{"formula": "BSb₃Zr₅", "sg": "P6₃/mcm", "xc": "GGA-PBEsol", "E_form [eV/atom]": -0.88}
{"formula": "Ga₅MgO₈", "sg": "P4₃32", "xc": "r²SCAN", "reflectance contrast between polarisations at 633 nm [points]": 0, "average interband ε2 from 800 to 2500 nm": 0.4, "spectrally averaged (700–1350 nm) volume-normalised absorption of a small nanosphere in water [μm² per μm³]": 37.3, "spectrally averaged (400–700 nm) volume-normalised absorption of a small nanosphere in water [μm² per μm³]": 3.8}
{"formula": "S₂Se₂VW₂", "sg": "P1̄", "xc": "r2SCAN+rVV10", "largest site-resolved magnetic moment [Bohr magnetons]": 2.25, "saturation magnetisation μ_0M_s [T]": 0.00, "FM stabilisation energy against the most favourable competing order [meV per magnetic atom]": -145}
{"formula": "MgNb₆O₁₆", "sg": "Cm", "xc": "HSE", "computed bandgap energy [eV]": 3.80}
{"formula": "Zr2CoCuGe2", "sg": "I-42d", "case": "(112) surface, no spin", "xc": "r²SCAN", "surface energy per unit area [J/m²]": 1.93}
{"formula": "CrO₄V", "sg": "Pmn2₁", "xc": "r2SCAN+U", "remark": "without LO-TO splitting", "ω_max(Γ) [cm⁻¹]": 807, "observed": "CrO4V (Cmcm): highest zone-centre phonon 930 cm⁻¹ (powder, Raman spectroscopy)"}
{"formula": "ordered BeSe₀.₅S₀.₅", "sg": "P4̄m2", "case": "(100) slab", "xc": "r2SCAN+rVV10", "surface energy per unit area [J/m²]": 0.77}
{"formula": "Ca₂NNa₂", "sg": "R3̄m", "xc": "r2SCAN+rVV10", "computed bandgap energy [eV]": 0.00}
{"formula": "B₄NZr₃", "sg": "R3̄m", "xc": "GGA-PBEsol", "bulk modulus B [GPa]": 254}
{"formula": "CuZn2AlTe4", "sg": "I-4", "xc": "r²SCAN", "theoretical density [g cm⁻³]": 5.43, "energy relative to competing phases [meV atom⁻¹]": 1, "energy of cohesion [eV/atom]": 2.93}
{"formula": "NbRhGe", "sg": "Pnma", "case": "(210) surface", "xc": "r2SCAN+rVV10", "surface energy per unit area [J/m²]": 2.31}
{"formula": "zinc-blende CoN", "xc": "time-dependent r2SCAN", "main peak position of the TDDFT energy-loss function [eV]": 24.1}
{"formula": "AgB₂CuSe₄", "sg": "P222₁", "xc": "HSE", "computed bandgap energy [eV]": 2.47}
{"formula": "Pd₅RbSb₃", "sg": "Cmcm", "xc": "r²SCAN", "spin polarization of the current (negative for minority spin) [%]": 0.00, "lowest intraband plasma frequency over all polarization directions [eV]": 2.46, "free-carrier plasma frequency along the direction where it is highest [eV]": 3.39, "ρλ [10⁻¹⁶ Ω m²]": 26.2, "resistivity times electron mean free path along the axis where the product is smallest [10⁻¹⁶ Ω m²]": 19.8, "product of bulk resistivity and mean free path along the least favourable axis [10⁻¹⁶ Ω m²]": 32.8}
{"formula": "Y3AlC3", "sg": "Pnma", "xc": "r²SCAN", "computed bandgap energy [eV]": 0.19}
{"formula": "O₇P₂Ti", "sg": "Fdd2", "xc": "HSE", "computed minimum direct band gap [eV]": 5.84}
{"formula": "Co₂GeY", "sg": "Pnma", "case": "double counting: fixed, bands: r2scan, kelvin: 600", "xc": "r2SCAN+DMFT at 600 K with a fixed double counting, paramagnetic, with an assumed rate for phonons", "remark": "with mostly assumed scattering", "ρ(T = 600 K) calculated within DMFT [μΩ cm]": 105}
{"formula": "SeTi", "sg": "P6₃mc", "xc": "HSE", "largest site-resolved magnetic moment [Bohr magnetons]": 1.51, "saturation magnetisation μ_0M_s [T]": 0.00, "FM stabilisation energy against the most favourable competing order [meV per magnetic atom]": -36}
{"formula": "Cu2Al2Te3Se", "sg": "C2", "xc": "r2SCAN+rVV10", "net magnetization [μB per atom]": 0.00}
{"formula": "AcNb₂O₆", "sg": "P4/mmm", "xc": "r²SCAN", "remark": "the magnetic order is undecided", "largest site-resolved magnetic moment [Bohr magnetons]": 0.11, "saturation magnetisation μ_0M_s [T]": 0.04, "absolute value of the spin polarization at EF [%]": 52}
{"formula": "ZnZr₃", "sg": "P4/nmm", "xc": "r²SCAN", "mean atomic volume [Å³ per atom]": 21.1}
{"formula": "Ge₂N₅Nb₂", "sg": "P3̄m1", "xc": "r²SCAN", "remark": "the magnetic order is undecided", "largest site-resolved magnetic moment [Bohr magnetons]": 0.21, "saturation magnetisation μ_0M_s [T]": 0.11, "absolute value of the spin polarization at EF [%]": 87, "FM stabilisation energy against the most favourable competing order [meV per magnetic atom]": 0.0}
{"formula": "FeTiTe", "sg": "F-43m", "case": "temperature: 300, bands: hse06, carriers: holes, doping: 19", "xc": "perturbation theory (r2SCAN)", "AMSET input high-frequency relative permittivity": 19.2}
{"formula": "Ag₅In₂O₆", "sg": "P3̄1m", "xc": "Meep, on r2SCAN", "WGP extinction ratio at 365 nm [dB]": 8.0, "WGP transmittance at 365 nm [%]": 79}
{"formula": "InGeAsS", "sg": "P63mc", "xc": "r2SCAN+rVV10", "theoretical density [g cm⁻³]": 4.86, "energy of cohesion [eV/atom]": 3.56}
{"formula": "Ga₂GeTe₂", "sg": "R3m", "case": "temperature: 300", "xc": "Boltzmann equation in r2SCAN+rVV10", "κl,avg (300 K, phonon BTE, r2SCAN) [W/(m K)]": 11.21, "mean phonon Γ/ω at 300 K (r2SCAN BTE) [%]": 0.58, "r2SCAN BTE coherent share of κ_lat at 300 K [%]": 0.42}
{"formula": "As₄Li₆NiW", "sg": "I222", "xc": "HSE", "computed minimum direct band gap [eV]": 1.14}
{"formula": "AlBBe₃Ru", "sg": "R3m", "xc": "r2SCAN+rVV10", "rigidity modulus [GPa]": 186, "elastic modulus (E) [GPa]": 432}
{"formula": "Al₄Bi₂InSb₃", "sg": "I4̄m2", "case": "(001) slab", "xc": "r2SCAN+rVV10", "remark": "may be polar", "surface energy per unit area [J/m²]": 1.06}
{"formula": "thortveitite-type As₂Mg₂O₇", "xc": "HSE", "E_form [eV/atom]": -1.94}
{"formula": "Al₄As₇Ga₂LiSn", "sg": "P3m1", "xc": "HSE", "computed minimum direct band gap [eV]": 1.39}
{"formula": "trigonal CTi₂", "sg": "R3̄m", "case": "spin-orbit: if heavy", "xc": "isotropic Eliashberg theory in r2SCAN", "r2SCAN-based isotropic Migdal–Eliashberg critical temperature corrected for spin-orbit interaction where applicable [K]": 0.5}